Calculations on tetragonal SrMgAl₃ (I4̄m2, #119) with SevenNet-0 (machine-learned potential) yield a formation enthalpy of -0.2 eV atom⁻¹.
With TM, we obtain for cubic K₃VSe₄ (I4̄3m, #217) a theoretical minimum vertical band gap of 1.151 eV.
With MS-PBEl, we obtain for rhombohedral RbKBaSrBr₆ (R3, #146) an average electron effective mass of 0.42 m0.
With TPSS, we obtain for Ti2AgAl3 (R-3m) a density of electronic states g(E) within roughly 0.2 eV on either side of the Fermi level of 0.788 states/eV per atom, a spin polarisation in the vicinity of the Fermi level of -27.47 % and a highest spin magnetic moment among all atomic sites of 0.517 μ_B.
Calculations on hexagonal Zr₅Zn (P6̄2m, #189) with PBEsol yield a density of electronic states g(E) within roughly 0.2 eV on either side of the Fermi level of 0.971 states/eV per atom.
With PBEsol, we obtain for RuAl2 (I4/mmm) a modulus of rigidity (Hill average) of 127.1 GPa, a modulus of elasticity (Hill average) of 308.2 GPa, an elastic modulus C11 of 306.3 GPa, an elastic modulus C12 of 120.7 GPa, an elastic modulus C13 of 118.1 GPa and an elastic modulus C33 of 284.9 GPa.
Calculations on CaMgSi (F-43m) with PBEsol+D3 yield a formation enthalpy of -0.4 eV atom⁻¹.
With AM05, we obtain for tetragonal NbRu₄Zn₂Ge (P4/mmm, #123) a density of electronic states g(E) within roughly 0.2 eV on either side of the Fermi level of 0.800 states/eV per atom.
With PET-MAD-S 1.6 (machine-learned potential), we obtain for Mg2Pb4TeSSe4 (C2/m) a min. optical phonon freq. at Γ (imag. as negative) of 19.68 1/cm.
Calculations on cubic Cu₂As (Fm3̄m, #225) with HSE06 yield a min. optical phonon freq. at Γ (imag. as negative) of 125.2 1/cm.
Calculations on tetragonal HfTi₂InB (P4/mmm, #123) with BEEF-vdW yield a density of electronic states g(E) within roughly 0.2 eV on either side of the Fermi level of 0.702 states/eV per atom, a modulus of rigidity (Hill average) of 90.26 GPa, a modulus of elasticity (Hill average) of 218.0 GPa, an elastic modulus C11 of 273.3 GPa, an elastic modulus C12 of 54.85 GPa and an elastic modulus C13 of 39.77 GPa.
Calculations on rhombohedral indium sulfide (In₂S₃) (R3̄c, #167) with r²SCAN yield an average volume per atom of 22 Å³/atom. In the lab, In2S3 (R-3c) shows a volume of 21.83 Å³/atom (diffraction).
Calculations on monoclinic Zn₃PBrI₂ (Pm, #6) with r²SCAN yield a formation enthalpy of -0.7 eV atom⁻¹.
With r²SCAN, we obtain for rhombohedral CsScSe₂ (R3̄m, #166) a ρ of 4.743 g/cm³, a mean NN distance of 2.957 Å, a lattice parameter along the a axis of 4.049 Å, a length of lattice vector c of 24.84 Å and an average Se-site bond length (3 nearest neighbors) of 2.758 Å.
With PBEsol, we obtain for Si3GeSn2 (I-4m2) (remark: doubtful: the gap is so narrow that the bands may be inverted) an average electron effective mass of 0.05 m0.
Calculations on monoclinic YClBr₂ (C2/m, #12) ((001) biaxial strain, ε = +2.25%) with rVV10 yield an average volume per atom of 34 Å³/atom.